DFT results

According to DFT (r2SCAN), a random alloy of Lu2RuTiO7 (Fd-3m) has an E_f of -3.00 eV per atom. According to DFT (r2SCAN), a random alloy of Sc0.5Cr0.5N (Fm-3m) has an E_f of -1.49 eV per atom. According to DFT (r2SCAN), CuAu-ordered InGaP2 has an E_f of -0.42 eV per atom. According to r²SCAN+rVV10, a statistically disordered mixed crystal of AgIn0.375Ga0.625Se2 (I-42d) has an E_f of -0.51 eV per atom. According to DFT (r2SCAN), Th3P4-type Ce3S4 has an E_f of -2.40 eV per atom. In experiments on Ce3S4 (I-43d), the formation enthalpy is -1652.7 kJ/mol (cubic, 298 K). At the DFT (r2SCAN) level, PdGa (P2_13) shows an E_f of -0.66 eV per atom. As measured, it has a formation enthalpy of -0.7421 eV/atom (powder, direct synthesis calorimetry). According to r²SCAN+rVV10, AgPuCl4 (C2/m) has an E_f of -1.81 eV per atom. According to r²SCAN+rVV10, Ca3AsCl3 (Pm-3m) has an E_f of -2.36 eV per atom. According to DFT (r2SCAN), a statistically disordered mixed crystal of Mg2Ge0.486Si0.514 (Fm-3m) has an E_f of -0.28 eV per atom. According to r²SCAN+rVV10, OsOBrCl (Imm2) has an E_f of -0.73 eV per atom. According to r²SCAN+rVV10, Ca2CdI6 (C2/m) has an E_f of -1.46 eV per atom. According to r²SCAN+rVV10, Cr2Te2IBr (Pmm2) has an E_f of -0.62 eV per atom. According to r²SCAN+rVV10, Cd4TeSe3 (R3m) has an E_f of -0.66 eV per atom. According to DFT (r2SCAN), Sc2GeTe (P6_3/mmc) has an E_f of -1.20 eV per atom. At the DFT (r2SCAN) level, Sr2SiS4 (P21/m) shows an E_f of -1.82 eV per atom. According to DFT (r2SCAN), a random alloy of Ti2Sc2Co4Ge7 (I4/mmm) has an E_f of -0.50 eV per atom. According to r²SCAN+rVV10, Ba4PN (P2/m) has an E_f of -0.77 eV per atom. According to r²SCAN+rVV10, CsTaH2Cl8 (P-1) has an E_f of -1.48 eV per atom. According to DFT (r2SCAN), Hf3BN2 (Immm) has an E_f of -1.57 eV per atom. According to DFT (r2SCAN), AgCuHgSiS4 (I-4) has an E_f of -0.45 eV per atom. According to DFT (r2SCAN), Ba4YMn3O12 (R-3m) has an E_f of -2.76 eV per atom. At the DFT (r2SCAN) level, Ca4NiO6 (R-3c) shows an E_f of -2.64 eV per atom. At the DFT (r2SCAN) level, a statistically disordered mixed crystal of InGdO3 (Ia-3) shows an E_f of -2.74 eV per atom. At the DFT (r2SCAN) level, a statistically disordered mixed crystal of Y1.5Sc4.5WO12 (R-3) shows an E_f of -3.56 eV per atom.